Lattice constant c: calculated and measured

Mg2Cu3SbO6 (R-3c). Calculations give 34.46 Å with DFT-r2SCAN. In the lab it is 34.327 Å.

V5S4 (I4/m). Calculations give 3.116 Å with DFT-PBEsol and 3.168 Å with DFT-r2SCAN. Measurements give 3.224 Å (diffraction).

CaCd2Sb2 (P-3m1). Calculations give 7.64 Å with DFT-PBE, 7.489 Å with DFT-PBEsol and 7.626 Å with DFT-r2SCAN. Experiment gives 7.597 Å (diffraction).

ScCo6Ge6 (P6/mmm). Calculations give 7.69 Å with DFT-r2SCAN and 7.775 Å with DFT-PBE. Experiment gives 7.799 Å (HfFe6Ge6 type).

NiAs-type TiS. Calculations give 6.348 Å with DFT (LDA), 6.467 Å with DFT-PBE, 6.416 Å with DFT-r2SCAN and 6.412 Å with DFT-PBEsol. Measurements give 6.38 Å (diffraction), 6.44 Å (NiAs type, low-temperature form) and 6.421 Å (NiAs type).

I-Cu2WS4. Calculations give 10.12 Å with r2SCAN+rVV10, 9.812 Å with PBE+D3(BJ), 10.09 Å with rev-vdW-DF2 and 10.05 Å with r2SCAN+D3(BJ). Experiment gives 10.069 Å (powder XRD).

CeCo2Si2 (I4/mmm). Calculations give 9.727 Å with DFT-PBEsol. In the lab it is 9.78 Å (diffraction).

HoVO4 (I41/amd). Calculations give 6.235 Å with DFT-HSE06, 6.153 Å with DFT (LDA), 6.288 Å with DFT-PBE, 6.235 Å with PBE0 and 6.299 Å with PBE+U. Experiment gives 6.25 Å (diffraction), 6.289 Å (zircon, powder XRD) and 6.293 Å (diffraction).

Fe2N (P-3m1). Calculations give 4.132 Å with DFT-PBEsol. In the lab it is 4.41 Å (electron diffraction).

Zr5ZnSb3 (P63/mcm). Calculations give 5.85 Å with DFT-r2SCAN. Experiment gives 5.82 Å (Hf5Sn3Cu type) and 5.836 Å (Mn5Si3 type, Zn-filled).

ThCu2P2 (P-3m1). Calculations give 6.487 Å with DFT-r2SCAN and 6.473 Å with DFT-HSE06. Measurements give 6.469 Å (X-ray diffraction).

GdFe4Al8 (I4/mmm). Calculations give 4.965 Å with DFT-PBEsol and 5.031 Å with PBE+U. Measurements give 5.01 Å (ThMn12 type, X-ray diffraction).

EuHg2 (P6/mmm). Calculations give 3.49 Å with DFT-PBEsol. Measurements give 3.705 Å (AlB2 type).

CdI2-type VCl2 (P-3m1). Calculations give 5.97 Å with vdW-DF-cx, 6.755 Å with PBE0, 6.76 Å with DFT-HSE06, 5.818 Å with r2SCAN+D3 and 6.863 Å with DFT-PBE. Experiment gives 5.835 Å (CdI2 type).

r-BN (R3m). Calculations give 9.735 Å with rev-vdW-DF2 and 9.757 Å with r2SCAN+rVV10. Experiment gives 10.01 Å (rhombohedral, hexagonal axes).

Eu2CN2O2 (P-3m1). Calculations give 8.216 Å with DFT-PBEsol. In the lab it is 8.252 Å (powder X-ray diffraction).